{"formula": "Ba2YInSe5", "sg": "Cmc21, no. 36", "xc": "DFT (LDA)", "lattice constant a [Å]": 4.200, "lattice constant b [Å]": 18.363, "lattice constant c [Å]": 12.999, "measured": "a = 4.252, b = 18.74, c = 13.271 Å (153 K, diffraction, on the paper's own axes)"}
{"formula": "BiTeCl", "sg": "P63mc, no. 186", "xc": "HSEsol", "calculated band gap [eV]": 1.81, "measured": "band gap = 0.77 eV (an absorption edge that doping may raise slightly, at 5 K, by infrared transmission, on thin flakes)"}
{"formula": "orthorhombic KCN", "sg": "Pmmn, no. 59", "xc": "DFT-PBEsol", "remark": "in the model cell's axes, which needn't be the real crystal's", "elastic constant C11 [GPa]": 27.4, "elastic constant C12 [GPa]": 4.0, "elastic constant C13 [GPa]": 19.1, "elastic constant C33 [GPa]": 39.9, "elastic constant C44 [GPa]": 1.9, "elastic constant C66 [GPa]": 4.4}
{"formula": "CaIrO3", "sg": "Cmcm", "xc": "BEEF-vdW", "bulk modulus [GPa]": 149, "measured": "bulk modulus = 180.2 GPa (powder, in situ x-ray diffraction under pressure)"}